Simulation summary

HISS run on NNd3Si (Pm-3m, #221) (remark: doubtful: the cells may be in different spin or electronic states, so their differences needn't come from the stated change) finished: density of states within about 0.2 eV of the Fermi energy = 0.470 states/eV per atom, spin polarization P close to the Fermi level = 15.29 %, maximum spin magnetic moment on a single atom = 3.025 Bohr magnetons
HSE06 hybrid DFT run on Ba3O9SnZr2 (P-3m1, #164) finished: computed E_g (direct) = 5.707 eV
DFT (PBEsol) run on Cu2GeP2SiZr2 (P-4m2, #115) finished: density of states within about 0.2 eV of the Fermi energy = 0.145 states/eV per atom, G_Hill = 97.74 GPa, Hill-averaged Young's modulus = 240.6 GPa, elastic stiffness c11 = 285.6 GPa, elastic stiffness c12 = 88.88 GPa, elastic stiffness c13 = 93.39 GPa
r2SCAN meta-GGA run on CdHgMgSe4Zn (I-4, #82) finished: conduction-band effective mass = 0.12 m_e
PBEsol+DMFT run on Y2RhSi (Amm2) finished: computed bandgap energy = 0.00 eV
TM run on scheelite lanthanum niobate, +1.6% biaxial strain in the (001) plane finished: strain energy per atom = 4.927 meV per atom, mean biaxial stress (tension positive) = 3.742 GPa
DFT-LDA run on chalcopyrite BCuS2, +1% uniaxial strain along [110], other dimensions held finished: strain energy per atom = 0.957 meV per atom, uniaxial stress (tension positive) = 2.519 GPa
r2SCAN+D3(BJ)-ATM run on CaO3SSr3 (Amm2, #38) finished: cell volume per atom = 18.5 A^3/atom
LC-ωPBE run on AlGa2N3 (I-4m2, #119), +0.8% uniaxial strain along [110] finished: computed bandgap energy = 9.25 eV; vs measured: AlGa2N3 (alloy, P63mc): band gap = 4.09 eV (film, photoluminescence peak)
HSE06 hybrid DFT run on Cu5In (C2/m, #12), +3% biaxial strain in the (001) plane, other dimensions held finished: density of states within about 0.2 eV of the Fermi energy = 0.249 states/eV per atom, strain energy per atom = 17.79 meV per atom, mean biaxial stress (tension positive) = 6.444 GPa
HISS run on S2Se4SnZr2 (P3m1, #156) finished: computed bandgap energy = 1.27 eV
r2SCAN meta-GGA run on Cs2Cu2Cl2IBr (Amm2) finished: ρ_calc = 4.345 g cm⁻³, average nearest-neighbour interatomic distance = 2.690 Å, cell parameter a = 7.498 Å, lattice parameter b = 4.385 Å, lattice constant c = 15.59 Å, mean interatomic distance between bromine and its 2 nearest neighbouring atoms = 2.485 Å
BEEF-vdW run on As4GeMn2Si (I-4, #82) (remark: not the ground state) finished: computed bandgap energy = 0.00 eV
MACE-MPA-0 (machine-learned potential) run on MoNNb (P4/nmm, #129), -1% biaxial strain in the (001) plane finished: cell volume per atom = 12.3 A^3/atom
DFT (PBEsol) run on Ta3WO6 (R3) finished: cell volume per atom = 11.1 A^3/atom
DFT-LDA run on RbTaF6 (rubidium hexafluorotantalate) (Fm-3m, #225) finished: computed E_g (direct) = 6.679 eV